## KScTi2O6 (Amm2)
r2SCAN results
mh* (harmonic average over directions): 1.605 m_0

## intermetallic Ag2CuGa (P4/mmm), at 16 GPa
SevenNet-0 (machine-learned potential) results
cell volume per atom: 14.2 Å^3/atom

## intermetallic Ag3Al5 (P4/mmm)
PBEsol results
DOS near EF (about ±0.2 eV): 0.342 states/eV per atom

## Al2CO (aluminium monoxycarbide) (P-6m2), at 6 GPa
r2SCAN results
lowest zone-center optical phonon frequency (negative if imaginary): 335.3 cm^-1

## LuTaO4 (lutetium orthotantalate) (P2/c), on the lattice of GdTaO4
PBEsol results
calculated smallest direct gap: 4.264 eV

## WMo2ReSe8 (P-6m2), +2% biaxial strain in the (0001) plane, other dimensions held
PBE+D3(BJ) results
total magnetic moment per atom: 0.04 Bohr magnetons per atom

## gallium aluminum arsenide (GaAlAs2) (P3m1)
GFN1-xTB (tight binding) results
second-order elastic constant C44: 23.82 GPa
Poisson's ratio (Hill): 0.293
empirically estimated Vickers hardness: 4.442 GPa
longitudinal acoustic velocity (polycrystalline average): 4.735 km s⁻¹
speed of sound (shear waves, polycrystal): 2.560 km s⁻¹
Debye temperature derived from elastic moduli: 300.0 K

## intermetallic Co2Pd (P-3m1), +1.5% uniaxial strain along [0001]
MEAM (force field) results
cell volume per atom: 12.5 Å^3/atom

## platinum palladium silicide (PtPdSi2) (Pmc21), +2% biaxial strain in the (001) plane
PBEsol results
first-shell Pt bond distance (max.): 2.961 angstrom
out-of-plane strain normal to (001): -1.661 %

## intermetallic Ag5CuSn2 (Pm), -0.5% uniaxial strain along [100]
PBEsol results
cell volume per atom: 17.5 Å^3/atom

## Ge2SSe (Pmn21)
LDA results
calculated smallest direct gap: 1.011 eV
expt.: Ge2SSe (alloy, Pnma): smallest direct gap = 1.38 eV (polarised absorption and photoreflectance)

## Hf2ZrSSe5 (P3m1), -1.6% biaxial strain in the (0001) plane
PBE+D3(BJ) results
cell volume per atom: 23.3 Å^3/atom